Computed values

crystal & space group & case & functional & volume [Å³/atom] & observed \\
\hline
GeSi7 & P-43m & +2.4% uniaxial strain along [111] & PBEsol & 20.6 & - \\
tetragonal BaSiN$_{2}$ & I$\bar{4}$2d, no. 122 & (110) plane strained biaxially by +0.8% & r²SCAN & 14.5 & unstrained BaSiN2 (Cmce): volume = 15.09 Å³/atom (150 K, diffraction) \\
rhombohedral GaAl$_{6}$Sb$_{7}$ & R3m, no. 160 & - & LDA & 28.3 & - \\
Be2F3I & Cm & - & rVV10 & 18.9 & - \\
Ni2SiO4 & Fd-3m & -1.5% biaxial strain in the (111) plane & r²SCAN & 9.1 & unstrained Ni2SiO4 (Fd-3m): volume = 9.30 Å³/atom (293 K, diffraction) \\
cubic titanium trialuminide & Pm$\bar{3}$m, no. 221 & at p = 12 GPa & r²SCAN & 14.2 & - \\
In3P2Sb & Cm & - & PBEsol & 28.3 & - \\
tetragonal GeSi$_{6}$C$_{7}$ & I$\bar{4}$m2, no. 119 & - & r²SCAN & 10.5 & - \\
tetragonal Zr$_{2}$Al & I4/mcm, no. 140 & +4.5% [100] uniaxial strain & r²SCAN & 21.3 & - \\
cubic V$_{2}$MoCr & F$\bar{4}$3m, no. 216 & - & mBEEF & 13.1 & - \\
K2NiF4-type calcium orthosilicate & I4/mmm, no. 139 & (100) plane strained biaxially by +3% & HSE06 & 11.0 & unstrained Ca2SiO4 (P21/c): volume = 12.24 Å³/atom (diffraction) \\
monoclinic NaInS$_{2}$ & C2, no. 5 & - & PBEsol & 22.7 & NaInS2 (R-3m): volume = 20.76 Å³/atom (diffraction) \\
rhombohedral zinc hexafluorostannate & R$\bar{3}$, no. 148 & - & PET-OMat-S (machine-learned potential) & 14.6 & volume = 13.55 Å³/atom (diffraction) \\
tetragonal strontium trisulfide & P$\bar{4}$2$_{1}$m, no. 113 & - & PET-OMat-S (machine-learned potential) & 22.9 & - \\
tetragonal K$_{3}$Au$_{2}$I & P4/mmm, no. 123 & - & WC & 32.3 & - \\
trigonal TlSbTeO$_{6}$ & P312, no. 149 & (0001) plane strained biaxially by -1% & r²SCAN & 16.5 & - \\